First-principles data

DFT (PBE) run on RbBiZr₂O₆ (P4/mmm, tetragonal), on the lattice of KBiZr2O6 finished: mean distance to the nearest neighbour = 2.239 Å, mean distance from the Rb site to its 12 nearest neighbours = 3.080 Å
DFT (PBEsol) run on Ti₃Ta₂Ru₄Cu (P4mm, tetragonal), +1.6% biaxial strain in the (001) plane finished: strain normal to the (001) plane = -1.531 %
HSE06 hybrid DFT run on TiSiO4 (Cmmm), -1.6% biaxial strain in the (010) plane finished: calculated band gap = 2.59 eV
r2SCAN meta-GGA run on rutile ZnF₂ finished: density = 4.937 g/cm³, mean distance to the nearest neighbour = 2.018 Å, lattice constant a = 4.707 Å, lattice constant c = 3.138 Å, mean distance from the Zn site to its 6 nearest neighbours = 2.036 Å; vs observed: density 4.84 g/cm³ (tetragonal), a = 4.703, c = 3.134 Å (296 K)
GW (G0W0 from LDA) run on antifluorite K₂Te, at 2 GPa finished: calculated band gap = 3.83 eV
rigid-ion Morse (force field) run on Al2O3 (R3m), -2.4% uniaxial strain along [0001] (remark: without LO-TO splitting) finished: highest zone-center phonon = 891 cm⁻¹; vs observed: unstrained Al2O3 (corundum, R-3c): highest zone-centre phonon 751 cm⁻¹ (ceramic, Raman backscattering)
DFT (PBEsol) run on In₃PSb₂ (Imm2, orthorhombic), -0.75% uniaxial strain along [100] finished: calculated band gap = 0.00 eV
PBE+U run on NaRh₃Mn₂O₈ (R3m, rhombohedral) finished: formation energy = -1.56 eV per atom
DFT-LDA run on ordered Sn₀.₂Si₀.₈C (R3m, rhombohedral), -1.5% uniaxial strain along [11-20] finished: hole mass (harmonic mean over directions) = 0.609 m_e, energy relative to the unstrained cell = 3.393 meV/atom, uniaxial stress, positive in tension = -6.614 GPa
rev-vdW-DF2 run on WMo₂S₄Se₂ (P3m1, trigonal), +0.75% uniaxial strain along [1-100] finished: mean transverse strain = -0.180 %
DFT-LDA run on MgAl2S2Se2 (I41md), +1.2% biaxial strain in the (001) plane finished: calculated band gap = 1.55 eV
rev-vdW-DF2 run on Li₅F₃Cl₂ (R-3m, rhombohedral), at 1.5 GPa finished: electron effective mass = 0.71 electron masses
r²SCAN+rVV10 run on RhNiCuAl3 (Cmcm) finished: calculated band gap = 0.00 eV
DFT (PBEsol) run on W₂Rh₃Co₃ (Amm2, orthorhombic), +3% uniaxial strain along [001], other dimensions held finished: mean distance to the nearest neighbour = 2.585 Å, shortest distance from Co to its first shell of neighbours = 2.559 Å, longest distance from Co to its first shell of neighbours = 2.818 Å
PBE+D3(BJ) run on TaMoS2Se2 (P3m1) finished: formation energy = -0.89 eV per atom
DFT (PBE) run on HfTaTi₂O₈ (Cmmm, orthorhombic) (remark: doubtful: it includes the strain energy of another functional's geometry) finished: formation energy = -3.12 eV per atom
HSE06 hybrid DFT run on PbSe, 2D slab finished: electron affinity = 3.05 eV
r2SCAN meta-GGA run on ScTaO₄ (Cmmm, orthorhombic), on the lattice of AlTaO4 (remark: doubtful) finished: electron effective mass = 0.73 electron masses
DFT (PBEsol) run on α-PbO2-type GeO₂ finished: volume = 9.2 Å³ per atom; vs observed: GeO2 (P42/mnm): volume 9.21 Å³/atom (diffraction)
SevenNet-0 (machine-learned potential) run on Hg2Zn2S3Se (P3m1), on the lattice of Cd2Zn2S3Se finished: lowest optical phonon at the zone centre (negative if imaginary) = 18.08 cm⁻¹
EAM (force field) run on TiTaAl6 (Cmmm), -3% biaxial strain in the (001) plane (remark: doubtful: it relaxed to a cell whose proportions differ from the given one's by over 8%) finished: volume = 16.4 Å³ per atom
PBE+D3(BJ) run on NaAlTe2 (I4/mcm), at 1 GPa finished: calculated band gap = 1.21 eV
WC run on YGa₂ (P6/mmm, hexagonal) finished: volume = 20.3 Å³ per atom; vs observed: volume 21.05 Å³/atom (diffraction)
rev-vdW-DF2 run on Hf₂ZrS₆, 2D slab, -1% biaxial strain in its plane finished: hole mass (harmonic mean over directions) = 0.249 m_e